First-principles data

When Na2In2GeSe6 (Cc) is measured, the band gap is 2.47 eV (powder, UV-vis-NIR diffuse reflectance). Calculations on Na2In2GeSe6 (Cc) with B3LYP yield a computed energy gap of 2.6 eV.
Calculations on calcite-type NiCO3 with PBE0 yield a computed direct band gap of 6.21 eV.
Calculations on alpha-MoO3 (Pnma) with r²SCAN+D3 (remark: D3 may have made this false; the highest polar mode's) yield a frequency of the q = 0 transverse optical mode of 1054 1/cm.
Calculations on Na7Co2O6 (C2/c) with LAK (remark: in its own antiferromagnetic order) yield a net spin moment of 0.0 μB per atom.
As measured, Ru3Sn7 (Im-3m) has a = 9.351 Å (Ir3Sn7 type (D8f)). With BEEF-vdW, we obtain for Ru3Sn7 (Im-3m) a lattice constant a of 9.524 Å.
Calculations on tetragonal Heusler Rh2FeSn with LAK yield a m_spin(Rh) of 0.51 μ_B and a m_spin(Fe) of 3.50 μ_B.
In the lab, EuBiW2O9 (Pnma) shows a volume of 13.99 Å³/atom (293 K, diffraction). With r²SCAN, we obtain for EuBiW2O9 (Pnma) a volume per atom of 14 Å³/atom.
In the lab, Cu3PS4 (Pmn21) shows a = 7.282, b = 6.339, c = 6.075 Å (diffraction, on the paper's own axes). Calculations on enargite-type Cu3PS4 with r²SCAN+D4 yield a lattice constant a of 7.183 Å, a unit-cell edge length b of 6.261 Å and a c of 6.014 Å.
Experimentally, KClO3 (P21/m) has a volume of 17.05 Å³/atom (diffraction). Calculations on monoclinic KClO3 with r²SCANh yield a volume per atom of 17 Å³/atom.
In experiments on CaMoO4 (I41/a), the shear modulus is 40 GPa (tetragonal, single crystal, 298 K, Hill average of single-crystal constants, adiabatic, ultrasonic pulse), the Young's modulus is 103 GPa, the Poisson's ratio is 0.29, the C11 is 144.7 GPa (tetragonal, single crystal, 298 K), the C12 is 64.8 GPa (single crystal, 293 K) and the C13 is 46.6 GPa (tetragonal, single crystal, 298 K). With GGA-PBEsol, we obtain for powellite (CaMoO4) an isotropic modulus of rigidity of 36.7 GPa, a Young's modulus (isotropic average) of 95.8 GPa, an orientation-averaged Poisson's ratio of 0.304, an elastic stiffness c11 of 144 GPa, an elastic stiffness c12 of 64.2 GPa and an elastic stiffness c13 of 48.8 GPa.
Measurements on WSe2 (P63/mmc) find a highest zone-centre phonon of 310 cm⁻¹ (resonant Raman scattering). With revPBE, we obtain for 2H-WSe2 (P63/mmc) (remark: it relaxed far from the starting structure; without LO-TO splitting) a highest phonon wavenumber at q = 0 (without LO–TO splitting) of 296 1/cm.
When Zn3As2 (P42/nmc) is measured, a = 8.34 Å (tP40). With r²SCAN+rVV10, we obtain for Zn3As2 (P42/nmc) a lattice constant a of 8.279 Å and a c of 11.672 Å.